First-principles data

Calculations on GeBi2Te4 (I-4m2) with GGA-PBEsol yield a volume of 32.4 Å³ per atom. In the lab, GeBi2Te4 (R-3m) shows a volume of 29.61 Å³/atom (diffraction).
With GGA-PBEsol, we obtain for Lu3CuO6 (P-1) (+1.5% uniaxial strain along [010]) a mean electron mass of 1.83 electron masses.
Calculations on TiPtSn (P6_3/mmc) with HSE yield a calculated band gap of 0.00 eV.
Calculations on BaAgAl3 (I4mm) with GGA-PBEsol yield a lowest optical phonon at the zone centre (negative if imaginary) of 92.03 cm⁻¹.
With GGA-PBEsol, we obtain for MgSc2SnO (P4/mmm) a volume of 18.8 Å³ per atom.
With MACE-MPA-0 (machine-learned potential), we obtain for Cd5Zn2Se3Te4 (R3m) a bulk modulus of 39 GPa.
With r²SCAN, we obtain for Hf2FeSi (Pmmn) a density of states within about 0.2 eV of the Fermi level of 0.759 states/eV per atom, a spin polarisation near the Fermi level of -22.72 %, a largest spin moment on one atom of 1.891 μB and an energy relative to the Cmcm structure of 22.83 meV/atom.
With MACE-MPA-0 (machine-learned potential), we obtain for Ca2NiGe2 (C2/m) a bulk modulus of 54 GPa.
Calculations on Rb5RhSeO2 (P4/mmm) with SevenNet-l3i5+D3(BJ) (machine-learned potential) yield a volume of 31.9 Å³ per atom.
Calculations on Ba2BiPO6 (Fm-3m) with DD-PBE0 yield a calculated band gap of 4.34 eV.
With HSE, we obtain for IrPtNi3Al5 (P4mm) a calculated band gap of 0.00 eV.
With r²SCAN, we obtain for VNi7 (Fm-3m) (remark: doubtful) an energy of formation of -0.05 eV per atom.
With r2SCAN+rVV10, we obtain for NaLi2MoO4 (I-42m) (on the lattice of NaLi2CrO4) a net moment of 0.12 μB per atom.
With r²SCAN, we obtain for Ca3PbSe4 (I4/mmm) a hole mass (harmonic mean over directions) of 0.200 m_e and an energy relative to the P4/mmm order of -0.065 meV/atom.
Calculations on Al2TaNbO8 (Cm) (-2% biaxial strain in the (100) plane) with SevenNet-0+D3(BJ) (machine-learned potential) yield a volume of 11.7 Å³ per atom.
With HSE, we obtain for AuAsSe (P21/m) (remark: doubtful: it includes the strain energy of another functional's geometry) an energy of formation of 0.11 eV per atom.
Calculations on Ta5Ga3 (I4/mcm) (+0.8% biaxial strain in the (110) plane) with GAM yield a density of states within about 0.4 eV of the Fermi level of 0.603 states/eV per atom.
Calculations on Sr2SeI2 (P-3m1) with DD-r2SCANH yield an onset of strong absorption (10 per μm) of 5.428 eV, a reflectance at 589 nm of 10.12 %, a refractive index at 589 nm of 1.933, an extinction coefficient at 589 nm of 0.000, a refractive index at 193 nm of 2.380 and an extinction coefficient at 193 nm of 0.661.
Calculations on W2Mo2Se3Te5 (P3m1) (-4.5% biaxial strain in the (0001) plane, other dimensions held) with HSE06@PBE yield a calculated band gap of 0.87 eV.
With HISS, we obtain for Pt5Cu (P-6m2) a density of states within about 0.2 eV of the Fermi level of 0.779 states/eV per atom.
Calculations on CdS (Cmcm) with r2SCAN+rVV10 yield an energy of formation of -0.66 eV per atom. In the lab, CdS (hexagonal, P63mc) shows a formation enthalpy of -161.9 kJ/mol.
With WC, we obtain for Ba2CaCu2Tl2O8 (I4/mmm) (+1.6% uniaxial strain along [100]) a density of states within about 0.4 eV of the Fermi level of 0.163 states/eV per atom.
With PET-OMat-S+D3(BJ) (machine-learned potential), we obtain for Sr2Ca2AsBiO (I4mm) (-1.5% biaxial strain in the (110) plane) a volume of 25.5 Å³ per atom.
With PET-OMat-S (machine-learned potential), we obtain for Sr2Co2CuO5 (Amm2) a volume of 13.8 Å³ per atom.